Calculated properties

- GeSb2Se5 (P21/c): r2SCAN+rVV10 volume 28.4 Å³ per atom
- Ca1 Cu3 Hf1 O12 Tc3 (R-3): r2SCAN+U volume 10.8 Å³ per atom
- BaSi2 (Pbcm): LAK volume 32.4 Å³ per atom; vs lab value: BaSi2 (P-3m1): volume = 25.20 Å³/atom (diffraction)
- As4 Ba3 Sn2 (P2/m): DFT (r2SCAN) volume 33.2 Å³ per atom; vs lab value: As4 Ba3 Sn2 (P21/c): volume = 32.65 Å³/atom (diffraction)
- O4 Os1 V1 (I41md): r2SCAN+U volume 10.4 Å³ per atom
- Al1 Ba1 Na1 O6 W1 (P63mc): DFT (r2SCAN) volume 12.7 Å³ per atom
- Cu3 O12 Ru2 Ta2 (Pn-3): r2SCAN+U volume 10.9 Å³ per atom
- Br1 H1 O1 Sn1 (P21/c): r2SCAN+rVV10 volume 21.8 Å³ per atom
- Co4 Ge6 La1 (I-42m): DFT (r2SCAN) volume 15.6 Å³ per atom
- Cd1 Fe3 Ir1 (Pmma): DFT (r2SCAN) volume 14.2 Å³ per atom
- CsSrFe3O6 (P21): r2SCAN+U volume 18.0 Å³ per atom
- Sc3V3CH (Cm): DFT (r2SCAN) volume 15.2 Å³ per atom
- Mn1 Ni1 O5 Pt1 (Cc): r2SCAN+U volume 10.2 Å³ per atom
- Hf1 Ni6 Si1 (P4/mmm): DFT (r2SCAN) volume 11.5 Å³ per atom
- B4 Ru1 (P42/nmc): DFT (r2SCAN) volume 7.8 Å³ per atom
- Cu2NiCl6 (C2/m): r2SCAN+U volume 21.6 Å³ per atom
- Ga1 Ir2 Mn5 (P-4m2): DFT (r2SCAN) volume 14.0 Å³ per atom
- Ni5SbTe7 (C2/m), no spin: r2SCAN+rVV10 volume 21.2 Å³ per atom
- Mn1 O1 S3 Sr2 (P-1): DFT (r2SCAN) volume 22.8 Å³ per atom
- As1 Ba1 Na1 O4 (P3m1): hybrid DFT (HSE06) volume 15.4 Å³ per atom
- NiInGe (P21/m): DFT (r2SCAN) volume 18.1 Å³ per atom
- Li4HfF8 (Pnma): DFT (r2SCAN) volume 9.8 Å³ per atom
- Li4 Mo5 N12 Ta1 V2 (P321): DFT (PBEsol) volume 9.2 Å³ per atom
- Bi1 Cu3 O4 (Pbcm): r2SCAN+rVV10 volume 13.1 Å³ per atom
- Cu2 Mn1 Te5 W1 (P3): r2SCAN+rVV10 volume 25.4 Å³ per atom
- Ba1 Mg2 N4 Sc2 (C2/m): DFT (r2SCAN) volume 14.6 Å³ per atom
- Ga1 In1 N4 Zn3 (Pca21): DFT (r2SCAN) volume 12.4 Å³ per atom
- N5 Ta1 Y2 Zn2 (Pm): DFT (r2SCAN) volume 13.3 Å³ per atom
- La3 Ni4 (Cmcm): DFT (r2SCAN) volume 20.1 Å³ per atom
- F8 Nb1 Ni1 (R3): r2SCAN+U+rVV10 volume 12.4 Å³ per atom
- Mg1 Te3 Zr1 (P21/m): r2SCAN+rVV10 volume 29.3 Å³ per atom
- Au2 Si1 Ti1 (Cmcm): DFT (r2SCAN) volume 16.1 Å³ per atom